Simulation summary

Within PET-OMAD-S (machine-learned potential), YScPd2 (Immm) is found to have a volume of 19.1 Å3/atom. Ta8Ir (I4/mmm) was studied in r²SCAN, where its volume equals 17.5 Å3/atom. CsRbCa2Bi2 (P4mm) was studied in LDA, where its volume equals 40.6 Å3/atom. Within PBEsol, ZnCd7S2Se4Te2 (Imm2) is found to have a volume of 28.0 Å3/atom. Sc2AsTe (R-3m) was studied in PBEsol, where its volume equals 22.1 Å3/atom. Ti2FeIr2PdGa2 (P-4m2) was studied in PBEsol, where its volume equals 13.7 Å3/atom. Within HSE06, Na6AsBi (P-6m2) is found to have a volume of 27.9 Å3/atom. Within PET-MAD-S 1.6 (machine-learned potential), InGa4PAs4 (Imm2) is found to have a volume of 23.3 Å3/atom. HfZrSn2S8 (I-4m2) was studied in PET-MAD-S 1.6 (machine-learned potential), where its volume equals 23.8 Å3/atom. Within r²SCAN+D3(BJ), Sc2TiO5 (Cmcm) is found to have a volume of 12.4 Å3/atom. Within r²SCAN+rVV10, AlAsO4 (Cmmm) is found to have a volume of 8.9 Å3/atom. As measured, AlAsO4 (P3121) has a volume of 13.63 Å³/atom (293 K, diffraction). Within r²SCAN+D3(BJ), Pd3Te4 (C2/m) is found to have a volume of 23.1 Å3/atom. YPdCd (P-62m) was studied in r²SCAN, where its volume equals 21.6 Å3/atom. Within r²SCAN, Sc8As2Se5S (Immm) is found to have a volume of 20.2 Å3/atom. Within MACE-MPA-0 (machine-learned potential), Cu4Cd3SnBi4 (P-43m) is found to have a volume of 23.8 Å3/atom. CoPtNi2Si2 (P4mm) was studied in PBEsol, where its volume equals 11.8 Å3/atom. Sb2Se2Te (Cm) was studied in MACE-MPA-0+D3(BJ) (machine-learned potential), where its volume equals 27.9 Å3/atom. Measurements on Sb2Se2Te (R3m) find a volume of 28.79 Å³/atom (diffraction). Within r²SCAN, MgZnSi2N4 (I-4) is found to have a volume of 10.4 Å3/atom. PbCd3SnTe5 (Cm) was studied in r²SCAN, where its volume equals 30.2 Å3/atom. Within MACE-MPA-0 (machine-learned potential), Sr2Zn3O5 (Immm) is found to have a volume of 13.4 Å3/atom. Within PET-OMAD-S (machine-learned potential), InAl4As3Sb2 (Imm2) is found to have a volume of 26.3 Å3/atom. Within r²SCAN, V2CrCo (P4/mmm) (remark: doubtful) is found to have a volume of 12.1 Å3/atom. Within r²SCAN, BeCd2Hg2S5 (P1) is found to have a volume of 22.9 Å3/atom. CuAl2Se3I (Cm) was studied in PBEsol, where its volume equals 24.7 Å3/atom. Ni6AuZn5 (P2/m) was studied in PBEsol, where its volume equals 11.9 Å3/atom. Ni2CoRu3Si4 (P2/m) was studied in MACE-MPA-0 (machine-learned potential), where its volume equals 13.2 Å3/atom. Li3CdTi4Al4Ga4 (Fmm2) was studied in MACE-MPA-0 (machine-learned potential), where its volume equals 15.7 Å3/atom. Within rev-vdW-DF2, Sb2SeTe2 (C2/m) is found to have a volume of 30.8 Å3/atom. In experiments on Sb2SeTe2 (R-3m), the volume is 30.32 Å³/atom (302 K, diffraction). Ba8AuIn2 (C2/m) was studied in PBEsol, where its volume equals 41.6 Å3/atom. Within PBEsol, LaAuAlGa5 (P4mm) is found to have a volume of 19.7 Å3/atom. Within r²SCAN+rVV10, HfNiSi3 (Cmmm) is found to have a volume of 14.6 Å3/atom. Within HSE06, K2Na2HgAs2 (R-3m) is found to have a volume of 34.0 Å3/atom.